Computed values

HSE06@PBE run on YAl₃O₆ (C2/m), (001) plane strained biaxially by -1.2% finished: theoretical direct band gap = 6.525 eV
PBEsol run on ordered Hf₀.₅Zr₀.₅O₂ (Pc), (001) plane strained biaxially by -1.5% finished: theoretical direct band gap = 4.138 eV
PBEsol run on HfO₂ (P-3m1) finished: theoretical direct band gap = 4.954 eV [experiment: HfO2 (monoclinic, P21/c): smallest direct gap = 5.61 eV (powder, 300 K, diffuse reflectance)]
HSE06@PBE run on moschelite (HgI), uniaxially strained by -0.75% along [100] finished: theoretical direct band gap = 2.599 eV
AM05 run on SbI₃ (P6₃) finished: theoretical direct band gap = 1.988 eV [experiment: SbI3 (R-3): band gap = 2.3 eV]
HSE06@PBE run on Na4Ag2SbAs (Amm2) finished: theoretical direct band gap = 1.141 eV
optB86b-vdW run on SnGeS₃Se (P1), (001) plane strained biaxially by +1.5% finished: theoretical direct band gap = 1.926 eV
HSE06@PBE run on Li₄TeSeO₈ (Amm2), +3% (001) biaxial strain, out-of-plane dimension fixed finished: theoretical direct band gap = 4.441 eV
HSE06@PBE run on BN (P-6m2), +3% uniaxial deformation along [11-20], cell otherwise fixed finished: theoretical direct band gap = 5.694 eV [experiment: BN (hexagonal layered, P63/mmc): smallest direct gap = 6.36 eV (film, 300 K, photocurrent excitation spectroscopy)]
GW (G₀W₀@PBE) run on Mg3ZnO4 (P4/mmm) finished: theoretical direct band gap = 5.299 eV
HSE06@PBE run on Zr₃GeO₈ (P-43m) finished: theoretical direct band gap = 6.165 eV
PBE+D3(BJ) run on Al₃BAs₄ (P-43m) finished: theoretical direct band gap = 1.107 eV
GFN1-xTB (tight binding) run on SnSi4Ge5 (I-4m2), -0.5% uniaxial strain along [110] finished: theoretical direct band gap = 0.260 eV
PBE run on ordered Mg₀.₅Zn₀.₅O (R-3m), uniaxially strained by +2.4% along [0001] finished: theoretical direct band gap = 2.548 eV [experiment: Mg0.5Zn0.5O (alloy, P63mc): band gap = 4.5 eV (film)]
r2SCAN+rVV10 run on ordered In₀.₅Ga₀.₅Te (P6₃mc) finished: theoretical direct band gap = 0.676 eV
HSEsol run on Cu₆Hg₃As₄S₁₂ (R3) finished: theoretical direct band gap = 1.280 eV
PBE0@PBE run on Hf₂SnSiO₈ (I-4m2), (100) plane strained biaxially by +4.5% finished: theoretical direct band gap = 5.383 eV
HSE06@PBE run on greenockite (CdS), (0001) plane strained biaxially by -1% finished: theoretical direct band gap = 2.097 eV [experiment: unstrained CdS (P63mc): band gap = 2.42 eV (bulk)]
HSE06 run on Rb2PtC2 (P-3m1) finished: theoretical direct band gap = 1.785 eV
GLLB-SC run on W₂Mo₂SSe₇ (P3m1), (0001) plane strained biaxially by -1.5% finished: theoretical direct band gap = 1.721 eV
PBE+D3(BJ) run on ordered WSe₁.₇₅Te₀.₂₅ (P3m1), (0001) plane strained biaxially by -1.2% finished: theoretical direct band gap = 1.266 eV
r2SCAN run on K₃TaNb₂O₉ (P4/mmm), [001]–[110] shear strain: +2.25% finished: theoretical direct band gap = 2.485 eV
revPBE+D3(BJ) run on ordered Sn₀.₅Si₀.₅O₂ (C222₁), uniaxially strained by +2.4% along [100] finished: theoretical direct band gap = 3.121 eV
GW (G₀W₀@PBE) run on CsCl-type CsBr (Pm-3m) finished: theoretical direct band gap = 6.391 eV [experiment: band gap = 7.3 eV]
r2SCAN run on CuPt-ordered GaAlAs2 (R3m) finished: theoretical direct band gap = 1.327 eV
HSE06 run on Al₂NP (P3m1), in the Ga₂NP lattice finished: theoretical direct band gap = 0.471 eV
r2SCAN run on YScGaN₃ (Imm2), in the YScAlN₃ lattice finished: theoretical direct band gap = 1.944 eV
HSE06@PBE run on YTaO4 (P21), -0.5% biaxial strain in the (010) plane finished: theoretical direct band gap = 5.205 eV [experiment: unstrained YTaO4 (C2/c): band gap = 5.0 eV (transmittance)]
PW91 run on Zn₄SiS₆ (Cc) finished: theoretical direct band gap = 1.711 eV
revPBE run on Y₆GaAlN₈ (P3m1) finished: theoretical direct band gap = 1.209 eV
PBEsol run on Sc₃Ge₂N₃O₄ (I-4m2) finished: theoretical direct band gap = 2.124 eV
PW91 run on ordered InTe₀.₅Se₀.₅, free-standing 2D crystal, +0.75% in-plane biaxial strain finished: theoretical direct band gap = 1.171 eV